First-principles data

[rev-vdW-DF2] GaSbTi [Fdd2], (100) surface plane, 3.9 Å thick layer (remark: doubtful: it includes the strain energy of another functional's geometry): surface energy per unit area = 1.2 J/m2
[r²SCAN+D3(BJ)] ordered BiOBr₀.₅Cl₀.₅ [Imma], two-dimensional crystal, 2-layer: IP = 7.5 eV
[GGA-PBEsol] Ag₂CuIn [I4̄m2], (100) surface plane, 6.1 Å thick layer: calculated bandgap = 0.0 eV
[GGA-PBE] C₂HfNb [Pmmn], (010) surface plane, 4.6 Å thick layer: average nearest-neighbor distance = 2.189 Å, geometric slab thickness excluding atomic radii = 2.309 Å, minimum nearest-neighbour distance = 2.127 Å
[optB88-vdW] Ge₅Si [Imm2], (010) surface plane, H-passivated thin film, t = 12.1 Å: electron affinity (EA) = 3.9 eV
[r²SCAN] WMo6 [R-3], (11-20) surface, 17.6 Å film: workfunction = 4.2 eV
[MACE-MPA-0 (machine-learned potential)] BZO [I4/mcm], substitutional La on the Zr site (LaZr), 1 out of 6: substitution energy E_sub = 2.6 eV
[PET-MAD-S 1.6 (machine-learned potential)] ordered Al₀.₅Ga₀.₅As [P3m1], (112̄0) surface plane, 4.0 Å thick layer: surface energy per unit area = 0.6 J/m2
[PBE+D3(BJ)] MoVS2Se2 [P3m1], neutral S vacancy (next to 3 Mo), 24-atom cell: average outward breathing displacement of the defect's nearest neighbours = -0.019 Å, max. displacement of host atoms = 0.032 Å
[GGA-PBE] WMoS3Te [P3m1], under -1.5% of biaxial strain in the (0001) plane (on the ordered crystal's own axes): calculated largest energy gap near the Fermi level = 0.508 eV, calculated HOMO-LUMO gap = 0.508 eV
[MACE-MPA-0+D3(BJ) (machine-learned potential)] Y2SiGeO7 [Cm]: E_form = -3.1 eV atom⁻¹
[GGA-PBEsol] AgGeSc [P6̄2m], (101̄0) surface plane, 15.7 Å thick layer: DOS near EF (about ±0.2 eV) = 0.414 states/eV per atom
[PET-OMat-S (machine-learned potential)] ordered Hf₀.₅Ti₀.₅SSe [Cm], two-dimensional crystal, layer number N = 1 (remark: doubtful: it includes the strain energy of another functional's geometry): E_form = -1.3 eV atom⁻¹
[GGA-PBE] PbSSeSn [R3m], (112̄0) surface plane, 6.4 Å thick layer: calculated Eg^dir = 0.868 eV
[r²SCAN] ordered Sn₀.₄Ge₀.₂Si₀.₄ [Imm2], substitutional As on the Si site (AsSi) (site 3 of 4), with 25% arsenic: atomic volume change ΔΩ/Ω0 = 2.163 %
[PBE+D4] Al₂CaSi₂ [P3̄m1], (112̄0) surface plane, 6.2 Å thick layer: DOS near EF (about ±0.2 eV) = 0.273 states/eV per atom
[r²SCAN] magnesia [Fm3̄m], (001) surface plane, 12.7 Å thick layer (remark: doubtful: it includes the strain energy of another functional's geometry): surface energy per unit area = 1.2 J/m2; vs experimental value: surface energy 1.15 J/m² ((001) face, extrapolated to 0 K)
[GGA-PBEsol] AsIn₃PSb [Cm], (010) surface plane, 4.4 Å thick layer: electron affinity (EA) = 3.6 eV
[GGA-PBEsol] orthorhombic BaI2 [Pnma], (001) surface, 5.3 Å film: electron affinity (EA) = 2.7 eV
[rev-vdW-DF2] 2H-WSSe [P63mc], sheet, 2 layers (remark: doubtful): IP = 4.4 eV
[r²SCAN] In2GaSb3 [P3m1], neutral In vacancy (site 2 of 2), 24-atom cell: DOS near EF (about ±0.4 eV) = 0.380 states/eV per atom
[GGA-PBE] GeN₄O₂Si₂Ti [P1] (remark: doubtful): direction-averaged hole mass mh (harmonic mean) = 1.831 m0
[GGA-PBE] cobalt disilicide, (110)-oriented film, ~10 Å thick, outermost Co replaced by Ni: workfunction = 4.7 eV
[PBEsol+D3(BJ)] cadmium germanium arsenide [Aem2], substitutional Sb on the Ge site (SbGe) (site 2 of 2), with 25% antimony: calculated HOMO-LUMO gap = 0.000 eV
[LDA] In2TeSe [R3m] (remark: doubtful): modulus of rigidity (Hill average) = 15.05 GPa, E_Hill = 38.15 GPa, c11 = 64.50 GPa, c12 = 20.61 GPa, c13 = 14.28 GPa, c33 = 33.23 GPa
[SevenNet-l3i5+D3(BJ) (machine-learned potential)] NaLiO [F-43m]: average volume per atom = 11 Å3/atom
[WC] AuIn₈Pd [C222]: DOS near EF (about ±0.4 eV) = 0.462 states/eV per atom
[r²SCAN] Ta2O5 [Cmmm], (010) surface, 6.6 Å film: IP = 5.9 eV
[PET-OMat-S (machine-learned potential)] SbTi₃ [Pm3̄n], neutral H at an interstitial site (Hᵢ), 32-atom supercell, Ti-rich conditions: E_f = -0.7 eV
[PET-OMAD-S+D3(BJ) (machine-learned potential)] YScCl6 [R3]: average volume per atom = 26 Å3/atom
[LAK] diamond cubic silicon: average volume per atom = 20 Å3/atom; vs experimental value: volume 20.02 Å³/atom (300 K, diffraction)
[GGA-PBEsol] C₄Cs₂CuIrRb₂ [P3m1]: ρ = 4.610 g/cm^3, average nearest-neighbor distance = 2.184 Å, cell parameter a = 5.517 Å, lattice parameter c = 10.12 Å, average distance between Rb and its 12 nearest neighbours = 3.545 Å, average distance between Cs and its 12 nearest neighbours = 3.552 Å